Computed values

[SevenNet-l3i5 (machine-learned potential)] TiNi7 (P-6m2), on the lattice of VNi7: elastic stiffness c44 = 64.72 GPa, ν_VRH = 0.356, longitudinal acoustic velocity (polycrystalline average) = 6.053 km/s, transverse wave speed c_T in a polycrystalline solid = 2.863 km/s, Debye characteristic temperature from elastic data = 433.1 K
[SCAN] AuIn2 (Fm-3m): cell volume per atom = 22.7 A^3/atom; vs experiment: volume 22.91 Å³/atom (diffraction)